Simulation summary

Formula	Space group	Case	experiment	Functional	Result
In4P2AsSb	I-4	-	-	r2SCAN	length of lattice vector a 6.120 Å; lattice parameter c 12.20 Å
tetragonal FePd6In	P4/mmm, no. 123	substitutional manganese impurity at the iron site, substitution level 1/4	-	r2SCAN	length of lattice vector a 3.946 Å; lattice parameter c 7.825 Å; avg. dopant–NN distance (12 neighbors) 2.760 Å; change in average atomic volume 0.308 %
orthorhombic MgH2OCl2	Pnma, no. 62	-	a = 8.899, b = 3.634, c = 11.398 Å (powder, on the paper's own axes)	HSE06	length of lattice vector a 8.902 Å; b-axis lattice constant 3.656 Å; lattice parameter c 11.50 Å; crystal density 2.010 g cm⁻³; nearest-neighbor distance averaged over all atoms 1.619 Å; shortest interatomic distance 0.971 Å
hexagonal InGaSTe	P-6m2, no. 187	substitutional arsenic impurity at the tellurium site, substitution level 1/8	-	r2SCAN+D3(BJ)	length of lattice vector a 3.895 Å; lattice parameter c 16.87 Å; avg. dopant–NN distance (3 neighbors) 2.576 Å; change in average atomic volume -2.118 %
orthorhombic Ba2TiSnO6	Pmm2, no. 25	substitutional phosphorus impurity at the oxygen site (site 1 of 5), substitution level 1/24	-	HSE06	length of lattice vector a 4.071 Å; b-axis lattice constant 8.058 Å; lattice parameter c 4.238 Å; average distance from the dopant site to its nearest neighbor 2.322 Å; change in average atomic volume 3.379 %
tetragonal Hf5NbRu4	P4/mmm, no. 123	-	-	r2SCAN	length of lattice vector a 3.234 Å; lattice parameter c 16.69 Å; crystal density 13.22 g cm⁻³; nearest-neighbor distance averaged over all atoms 2.813 Å; shortest interatomic distance 2.789 Å
trigonal SrLa3Al8	P3m1, no. 156	-	-	r2SCAN	length of lattice vector a 5.767 Å; lattice parameter c 9.455 Å
orthorhombic HgZn3STe3	Amm2, no. 38	-	-	HSE06	length of lattice vector a 4.314 Å; b-axis lattice constant 8.580 Å; lattice parameter c 12.15 Å